DFT results

## two-layer pseudowollastonite (CaSiO₃) (space group C2/c), Ga substituting for Si (site 1 of 2), 1/6 substitution
DFT (r2SCAN) results
calculated largest eigenvalue gap in the neighborhood of the Fermi level: 4.920 eV
calculated occupied-unoccupied gap: 0.000 eV

## LaAuOS (space group Cmme), Cl substituting for O, 1 in 8
PBEsol+D3(BJ) results
calculated largest eigenvalue gap in the neighborhood of the Fermi level: 0.877 eV
calculated occupied-unoccupied gap: 0.000 eV

## Ge₂O₃, neutral Ge vacancy (3-fold site) in a sheet, 30-atom supercell
DFT (LDA) results
calculated largest eigenvalue gap in the neighborhood of the Fermi level: 3.559 eV
calculated occupied-unoccupied gap: 3.559 eV

## CdInAsS (space group R3m)
LMBJ results
calculated largest eigenvalue gap in the neighborhood of the Fermi level: 1.198 eV
calculated occupied-unoccupied gap: 1.198 eV

## YScInN₃ (space group P2/m), neutral N self-interstitial, 24-atom supercell
hybrid DFT (HSE06) results
calculated largest eigenvalue gap in the neighborhood of the Fermi level: 0.998 eV
calculated occupied-unoccupied gap: 0.000 eV

## K₃NO₃ (space group I4cm)
M08-HX results
remark: doubtful
calculated largest eigenvalue gap in the neighborhood of the Fermi level: 4.426 eV

## KNaMg₂P₂ (space group P4mm)
DFT (LDA) results
calculated largest eigenvalue gap in the neighborhood of the Fermi level: 1.502 eV
calculated occupied-unoccupied gap: 1.502 eV

## RaB₂SnO₆ (space group R-3), Pb substituting for Sn, 1/7 substitution
hybrid DFT (HSE06) results
calculated largest eigenvalue gap in the neighborhood of the Fermi level: 4.553 eV
calculated occupied-unoccupied gap: 4.553 eV

## SrNi₂As₂O₈ (space group R-3), Cl substituting for O (4-fold site), 1/32 substitution
DFT (r2SCAN) results
calculated largest eigenvalue gap in the neighborhood of the Fermi level: 1.076 eV
calculated occupied-unoccupied gap: 1.076 eV

## K₂CuNbS₄ (space group Fddd)
r2SCAN+rVV10 results
calculated largest eigenvalue gap in the neighborhood of the Fermi level: 2.200 eV
calculated occupied-unoccupied gap: 2.200 eV

## AgIn₃P₂Se₂ (space group P-4m2), Tl substituting for In (next to 4 P), 1/12 substitution
hybrid DFT (HSE06) results
calculated largest eigenvalue gap in the neighborhood of the Fermi level: 0.837 eV
calculated occupied-unoccupied gap: 0.837 eV

## TiSnS₃Se, neutral S vacancy (site 4 of 6) in a sheet, 36-atom supercell
DFT-PBEsol results
remark: doubtful: the moment doesn't fit the electron count, so bands are partly filled on this k-mesh
calculated largest eigenvalue gap in the neighborhood of the Fermi level: 0.455 eV
calculated occupied-unoccupied gap: 0.000 eV

## trirutile NiTa₂O₆, Zn substituting for Ta, 1/8 substitution
hybrid DFT (HSE06) results
remark: doubtful
calculated largest eigenvalue gap in the neighborhood of the Fermi level: 0.602 eV

## delafossite AgAlO₂ (space group R-3m), B substituting for Al, 1/7 substitution
ωB97X results
calculated largest eigenvalue gap in the neighborhood of the Fermi level: 7.448 eV
calculated occupied-unoccupied gap: 7.448 eV
experiment: undoped AgAlO2 (3-layer polytype, R-3m): band gap = 3.2 eV (powder, diffuse reflectance)

## K2NaCrF6 (space group Fm-3m), neutral F interstitial, 30-atom cell
RS-DDH results
remark: doubtful
calculated largest eigenvalue gap in the neighborhood of the Fermi level: 6.111 eV

## CoSb2-type IrN₂, C substituting for N (site 2 of 2), 1/24 substitution
hybrid DFT (HSE06) results
calculated largest eigenvalue gap in the neighborhood of the Fermi level: 0.643 eV
calculated occupied-unoccupied gap: 0.000 eV

## CaOBr, Cl substituting for Br in a sheet, 1/8 substitution
hybrid DFT (HSE06) results
calculated largest eigenvalue gap in the neighborhood of the Fermi level: 4.905 eV
calculated occupied-unoccupied gap: 4.905 eV

## ZrSn₃S₄Se₄ (space group C2/m), As substituting for S (next to 3 Sn), 1/8 substitution
hybrid DFT (HSE06) results
calculated largest eigenvalue gap in the neighborhood of the Fermi level: 0.439 eV
calculated occupied-unoccupied gap: 0.000 eV

## GaAl4B3N8 (space group Cm)
r2SCAN+D4 results
calculated largest eigenvalue gap in the neighborhood of the Fermi level: 4.712 eV
calculated occupied-unoccupied gap: 4.712 eV

## K₂SrCr₂O₈ (space group R-3m), neutral Sr vacancy, 52-atom supercell
RS-DDH results
remark: doubtful: the cell's symmetry or starting geometry may have kept it from a lower structure
calculated largest eigenvalue gap in the neighborhood of the Fermi level: 3.962 eV
calculated occupied-unoccupied gap: 0.619 eV

## Sc₆ZnGeN₈ (space group P-42m), As substituting for N (next to 1 Ge and 3 Sc), 1/16 substitution
hybrid DFT (HSE06) results
calculated largest eigenvalue gap in the neighborhood of the Fermi level: 2.470 eV
calculated occupied-unoccupied gap: 2.470 eV

## La2GeBr2 (space group P-3m1)
r2SCAN+D3(BJ) results
calculated largest eigenvalue gap in the neighborhood of the Fermi level: 0.596 eV
calculated occupied-unoccupied gap: 0.596 eV

## Sc₄In₃N₇ (space group Imm2), neutral N vacancy (site 1 of 7), 28-atom supercell
hybrid DFT (HSE06) results
calculated largest eigenvalue gap in the neighborhood of the Fermi level: 1.111 eV
calculated occupied-unoccupied gap: 0.000 eV

## HfS₃ (space group P2₁/m)
HSE06+D3 results
calculated largest eigenvalue gap in the neighborhood of the Fermi level: 1.928 eV
calculated occupied-unoccupied gap: 1.928 eV
experiment: optical gap = 2.8 eV (ZrSe3 type, optical absorption)

## rock-salt CaO, Sn substituting for Ca, 1/16 substitution
GW (G0W0@PBEsol) results
calculated largest eigenvalue gap in the neighborhood of the Fermi level: 3.740 eV
calculated occupied-unoccupied gap: 3.740 eV
experiment: undoped CaO (NaCl type, Fm-3m): band gap = 7.0 eV (approximate value)

## Zn₇S₆Te (space group R3m)
hybrid DFT (HSE06) results
calculated largest eigenvalue gap in the neighborhood of the Fermi level: 1.053 eV
calculated occupied-unoccupied gap: 1.053 eV

## In₂GaP₂As (space group Cm), Si substituting for P (site 2 of 4), 1/12 substitution
DFT (r2SCAN) results
calculated largest eigenvalue gap in the neighborhood of the Fermi level: 0.714 eV
calculated occupied-unoccupied gap: 0.000 eV

## tetragonal KNbO₃, Eu substituting for K, 1/6 substitution
DFT (r2SCAN) results
calculated largest eigenvalue gap in the neighborhood of the Fermi level: 2.135 eV
calculated occupied-unoccupied gap: 0.000 eV

## LiNbO3-type MgTiO3 (space group R3c), Na substituting for Mg, 1 in 8
DFT (LDA) results
calculated largest eigenvalue gap in the neighborhood of the Fermi level: 3.290 eV
calculated occupied-unoccupied gap: 0.000 eV
experiment: undoped MgTiO3 (geikielite, R-3): band gap = 3.7 eV

## NiTeO₄ (space group Imma), neutral Ni vacancy, 24-atom supercell
hybrid DFT (HSE06) results
remark: not the ground state
calculated largest eigenvalue gap in the neighborhood of the Fermi level: 2.467 eV
calculated occupied-unoccupied gap: 2.467 eV
net spin magnetisation per cell: 4 μB
max. atomic spin moment m_s: 1.741 μB

## In₄Ga₂Te₃Se₃ (space group Cm)
optB88-vdW results
calculated largest eigenvalue gap in the neighborhood of the Fermi level: 0.268 eV
calculated occupied-unoccupied gap: 0.268 eV

## SrLaAuSTe₂ (space group Cmcm), neutral Au vacancy, 36-atom supercell
hybrid DFT (HSE06) results
calculated largest eigenvalue gap in the neighborhood of the Fermi level: 1.418 eV
calculated occupied-unoccupied gap: 0.000 eV